Calculated properties

- Mo₂WHfN₄ in P2/m, monoclinic, +0.5% isotropic strain within the (100) plane: vdW-DF-cx average DOS within approximately ±0.2 eV of the Fermi level 0.444 states/eV per atom
- ordered SnSi$_{1.5}$Ge$_{0.5}$C$_2$ in R3m, at 6 GPa: optB88-vdW average DOS within approximately ±0.2 eV of the Fermi level 0.190 states/eV per atom
- TiAu in Pm-3m, on the lattice of TiFe: PBEsol average DOS within approximately ±0.2 eV of the Fermi level 1.260 states/eV per atom, mean magnitude of the group velocity on the Fermi surface 4.004 10⁵ m/s, C$_{11}$ 443.4 GPa, C$_{12}$ 562.5 GPa, C$_{44}$ 156.3 GPa, largest single-site spin moment (m$_{max}$) 0.000 μ_B [measured: unstrained TiAu (orthorhombic Pmma): ordered moment = 0.15 μB (for Ti, neutron diffraction)]
- WPtSe$_4$ in P3m1, lattice fixed to that of WSnSe$_4$: r2SCAN+rVV10 average DOS within approximately ±0.2 eV of the Fermi level 0.200 states/eV per atom